(C6H6O2)(C10H2N4) (P-1): theory against experiment

### Volume
| source | value | notes |
|---|---|---|
| r²SCAN+rVV10 | 10.67 Å³/atom | calculated |
| expt. | 11.19 Å³/atom | 100 K, diffraction |